DFT results

| crystal | symmetry | case | method | remark | result | experiment |
|---|---|---|---|---|---|---|
| YIn2Ga9N12 | P1, #1 | +3% biaxial strain in the (010) plane | GGA-PBE | - | mean electron mass 0.11 m_e | - |
| Li4VReO6 | C2/c | - | PBE+U | - | energy of formation -2.3 eV/atom | - |
| GeO2 | Cc, #9 | - | mBJ | - | calculated smallest direct gap 5.981 eV | GeO2 (rutile, P42/mnm): band gap 4.68 eV (10 K, optical absorption) |
| BiSbS3 | C2/m, #12 | - | MACE-MPA-0 (machine-learned potential) | doubtful: it includes the strain energy of another functional's geometry | energy of formation -0.2 eV/atom | - |
| 4H diamond (C) | P63/mmc, #194 | - | RPBE | - | energy relative to the diamond structure 9.06 meV/atom | - |
| SiAsCl | Ima2 | at 0.5 GPa | PBE+D3(BJ) | - | lattice constant a 5.706 Å; lattice constant b 9.360 Å; lattice constant c 5.778 Å; density 2.980 g/cm³; mean distance to the nearest neighbour 2.294 Å; shortest distance from Cl to its first shell of neighbours 2.349 Å | - |
| MoVS2Se2 | P-6m2, #187 | - | PBE+D3(BJ) | - | energy of formation -0.8 eV/atom | - |
| TiVO4 | Cmmm | -2.4% biaxial strain in the (100) plane | GGA-PBEsol | - | density of states within about 0.2 eV of the Fermi level 0.436 states/eV per atom; spin polarisation near the Fermi level 91.59 %; largest spin moment on one atom 0.897 μB; energy relative to the unstrained cell 24.00 meV/atom; mean in-plane stress, positive in tension -16.35 GPa | - |